Compound  Symmetry  Case  Method  Remark  Result  lab value
rhombohedral InGaSn2O6  R3, no. 146  -  SevenNet-0 (machine-learned potential)  -  elastic constant C44 45.46 GPa; Poisson's ratio (Hill average) 0.353; longitudinal speed of sound in a polycrystal 5.515 km/s; transverse speed of sound in a polycrystal 2.625 km/s; elastic Debye temperature 373.3 K  -
Cd2SeTe  P3m1  -  HSE06@PBE  -  calculated smallest direct gap 1.003 eV  -
tetragonal Ru3Co2Ni3  P-4m2, no. 115  -  r2SCAN meta-GGA  -  density of states within about 0.2 eV of the Fermi level 1.037 states/eV per atom; spin polarisation near the Fermi level -16.29 %; largest spin moment on one atom 1.835 μB  -
YLuO3  P21/m  -  r2SCAN meta-GGA  -  volume 12.9 Å³ per atom  -
MnB2  P6/mmm  -  DFT (PBEsol)  not the ground state  net magnetic moment 0.58 μB per atom  saturation moment per atom 0.0833 μB (AlB2 type, bulk magnetic measurements)
tetragonal La2TiFeO6  P4/mmm, no. 123  at a pressure of 5 GPa  MACE-MPA-0 (machine-learned potential)  -  volume 12.0 Å³ per atom  -
Ca3AsSb  Pm-3m  on the lattice of Ca3AsBi  DFT (PBEsol)  -  mean distance to the nearest neighbour 2.950 Å; mean distance from the Sb site to its 12 nearest neighbours 3.853 Å  -
zinc-blende CdS  F-43m  +1% uniaxial strain along [111]  DFT (PBE)  -  volume 26.0 Å³ per atom  unstrained CdS (F-43m): volume 24.81 Å³/atom (diffraction)
TiSn3S8  R-3m  on the lattice of ZrSn3S8  DFT (PBEsol)  -  mean distance to the nearest neighbour 2.511 Å; mean distance from the Ti site to its 6 nearest neighbours 2.472 Å  -
GaAlWO6  P-421m  -  DFT (PBE)  -  calculated smallest direct gap 1.359 eV  -
fct iron platinum  -  (001)-plane biaxial strain: -1.6%  DFT (PBE)  -  lattice constant a 2.680 Å; lattice constant c 3.827 Å; density 15.16 g/cm³; mean distance to the nearest neighbour 2.680 Å; shortest distance from Fe to its first shell of neighbours 2.680 Å; longest distance from Fe to its first shell of neighbours 2.693 Å  unstrained FePt (CuAu type (L1_0), P4/mmm): a = 2.719, c = 3.722 Å (primitive tetragonal cell, c/a = 1.369); unstrained FePt (tetraferroplatinum, tetragonal, P4/mmm): density 15.16 g/cm³
cubic AlN (aluminium nitride)  F-43m, no. 216  uniaxially strained by -1% along [001]  RPBE  -  energy relative to the unstrained cell 0.588 meV/atom; uniaxial stress, positive in tension -1.754 GPa  -
SbAgO3  Fd-3m  -  DFT (PBE)  -  calculated smallest direct gap 0.265 eV  band gap 2.3 eV (powder, spectroscopic ellipsometry)
rhombohedral Gd3Co2Ni7  R-3m, no. 166  -  PBE+U  -  net magnetic moment 1.47 μB per atom  -
cubic AgTaO3 (silver tantalate)  Pm-3m, no. 221  (001)-plane biaxial strain: +1.5%  DFT-LDA  -  calculated smallest direct gap 1.969 eV  -
MgHf11Si8  P4/m  -  DFT (PBE)  -  density 10.12 g/cm³; mean distance to the nearest neighbour 2.624 Å; lattice constant a 7.002 Å; lattice constant c 7.406 Å; mean distance from the Hf site to its first shell of neighbours 2.825 Å  -
monoclinic In7GaAs8  Pm, no. 6  (001)-plane biaxial strain: -0.75%  MACE-MPA-0 (machine-learned potential)  -  energy relative to the unstrained cell 1.085 meV/atom; mean in-plane stress, positive in tension -0.806 GPa  -
ZnTe (zinc telluride)  -  uniaxially strained by -1.6% along [001]  RPBE  -  volume 30.4 Å³ per atom  unstrained ZnTe (F-43m): volume 28.22 Å³/atom (diffraction)
tetragonal Al2NAs  P-4m2, no. 115  -  DFT-LDA  -  density of states within about 0.2 eV of the Fermi level 0.230 states/eV per atom; mean Fermi velocity 4.757 10⁵ m/s  -
triclinic Hf3ZrO8  P1, no. 1  strained +2.25% in shear between [010] and [001]  mBJ  -  calculated band gap 5.19 eV  -
tetragonal HgBa2CdO4  P4/mmm, no. 123  -  DFT (PBEsol)  -  density of states within about 0.2 eV of the Fermi level 0.165 states/eV per atom  -
B2 cobalt monoaluminide  Pm-3m, no. 221  -  DFT (PBEsol)  without LO-TO splitting  highest zone-center phonon frequency 342 cm⁻¹  -
LaGa3B4O12  R32  -  DFT (PBE)  doubtful  hole mass (harmonic mean over directions) 3.323 m_e  -
cubic ZnTeO4  F-43m, no. 216  -  r2SCAN meta-GGA  -  mean electron effective mass 0.32 electron masses  -
trigonal NaBaVO4 (sodium barium orthovanadate)  P3m1, no. 156  -  r2SCAN meta-GGA  -  net magnetic moment 0.00 μB per atom  -
tetragonal Hf2Ag  I4/mmm, no. 139  -  r2SCAN meta-GGA  -  density of states within about 0.2 eV of the Fermi level 0.358 states/eV per atom; mean Fermi velocity 5.044 10⁵ m/s  -
rhombohedral ScInN2  R-3m, no. 166  uniaxially strained by -1.5% along [0001]  DFT (PBE)  -  volume 12.2 Å³ per atom  -
monoclinic NbVGa6  C2/m, no. 12  -  DFT (PBE)  -  volume 15.6 Å³ per atom  -
Cu2BrI  Pmc21  -  DFT (PBE)  -  mean electron effective mass 0.15 electron masses  -
Mg3SSeTe  P3m1  -  DFT (PBE)  -  calculated smallest direct gap 1.426 eV  -
cubic Er3AlN  Pm-3m, no. 221  -  MACE-MPA-0 (machine-learned potential)  -  volume 21.1 Å³ per atom  -
A15 Nb3Ga  Pm-3n  -  DFT (PBEsol)  -  density of states within about 0.2 eV of the Fermi level 1.442 states/eV per atom  -